Co4Ta2W3 [P-3m1] by EAM (force field) => V/N 14.4 Å3/atom
La2LiMgRu2Si4 [C222], +1.5% equibiaxial strain in (001) by r2SCAN meta-GGA => V/N 18.8 Å3/atom
ordered Cd0.5Hg0.5Se0.5Te0.5 [Pmm2], +1% equibiaxial strain in (010) by DFT (PBEsol) => V/N 31.8 Å3/atom
Br6K2Pt [P4/mnc], +1.5% equibiaxial strain in (001) by DFT (PBEsol) => V/N 30.1 Å3/atom [lab value: unstrained Br6K2Pt (Fm-3m): volume = 30.80 Å³/atom (diffraction)]